First-principles data

* Ta3TiO8 (space group P4/mmm): DFT (PBE) volume 10.3 Å³ per atom
* B1 NaI: DFT-LDA volume 30.7 Å³ per atom [expt.: volume = 33.90 Å³/atom (diffraction)]